DFT results

Ge₂BiSb₃Te₈ (Cm) was studied in GGA-PBEsol, where its average volume per atom equals 29.4 Å^3/atom. Within GGA-PBE, GeSnN₂ (R3̄m) is found to have an average volume per atom of 13.2 Å^3/atom. Within GGA-PBEsol, cryolite-type Na3YF6 (P21/c) is found to have an average volume per atom of 14.2 Å^3/atom. Within SevenNet-l3i5 (machine-learned potential), SnSi₅Ge₆ (P3m1) (+3% biaxial strain parallel to (0001)) is found to have an average volume per atom of 24.1 Å^3/atom. Nb₂AsP (Pc) (-2.25% biaxial strain parallel to (001)) was studied in GGA-PBE, where its average volume per atom equals 16.5 Å^3/atom. TiSiC₂ (Cm) (at 6 GPa) was studied in PET-OMAD-S (machine-learned potential), where its average volume per atom equals 11.3 Å^3/atom. intermetallic Pt₂GaBi (Pmmn) was studied in rev-vdW-DF2, where its average volume per atom equals 20.5 Å^3/atom. BaAl2 (Fd-3m) was studied in vdW-DF-cx, where its average volume per atom equals 24.9 Å^3/atom. Within MACE-MPA-0 (machine-learned potential), Zn₆S₄TeSe (R3) is found to have an average volume per atom of 22.3 Å^3/atom. Within r²SCAN, HfTi3Si2Ge2 (Pm) (-0.75% biaxial strain in the (001) plane) is found to have an average volume per atom of 15.8 Å^3/atom. stannite SnZnAg₂Te₄ (under uniaxial strain of -3% in the [001] direction) was studied in GGA-PBEsol, where its average volume per atom equals 30.9 Å^3/atom. TiHfZrSr₃O₉ (Amm2) was studied in r²SCAN, where its average volume per atom equals 13.4 Å^3/atom. cobalt ferrite (Fd3̄m) (at 5 GPa) was studied in rigid-ion Morse (force field), where its average volume per atom equals 10.0 Å^3/atom. tin zirconium titanium oxide (Sn₂ZrTiO₆) (Pmm2) was studied in r²SCAN, where its average volume per atom equals 13.8 Å^3/atom. Within GGA-PBE, tantalum tungsten molybdenum carbide (TaW₂Mo₃C₆) (P3m1) (-0.75% biaxial strain parallel to (0001)) is found to have an average volume per atom of 10.5 Å^3/atom. Within GGA-PBE, rock-salt zinc telluride is found to have an average volume per atom of 24.4 Å^3/atom. Experiment gives ZnTe (F-43m) a volume of 28.08 Å³/atom (diffraction).